Experiment gives unstrained AlCuO2 (P63/mmc) a volume of 9.99 Å³/atom (diffraction). Within r²SCAN, 2H-AlCuO2 (#194) (-2.4% biaxial strain parallel to (0001)) is found to have a V/N of 9.5 Å³ per atom.

Within PET-OMat-S (machine-learned potential), NaCuVO4 (Cmcm) is found to have a V/N of 12.5 Å³ per atom.

HfN2Ti (#12) (+1.6% biaxial strain parallel to (001)) was studied in MACE-MPA-0 (machine-learned potential), where its V/N equals 11.0 Å³ per atom.

In experiments on NiSi2 (Fm-3m), the volume is 13.17 Å³/atom (diffraction). CaF2-type NiSi2 was studied in GFN1-xTB (tight binding), where its V/N equals 15.0 Å³ per atom.

Within PBEsol, HfNb3Si4 (#59) is found to have a V/N of 15.9 Å³ per atom.

C2TaV (#187) (at 3 GPa) was studied in PBEsol, where its V/N equals 9.8 Å³ per atom.

Within CHGNet 0.3.0 (machine-learned potential), S6SnTa3 (#193) (-2% biaxial strain parallel to (0001)) is found to have a V/N of 21.0 Å³ per atom.

Experiment gives Mg (P63/mmc) a volume of 23.79 Å³/atom (diffraction). Within MEAM (force field), hcp Mg (#194) is found to have a V/N of 23.2 Å³ per atom.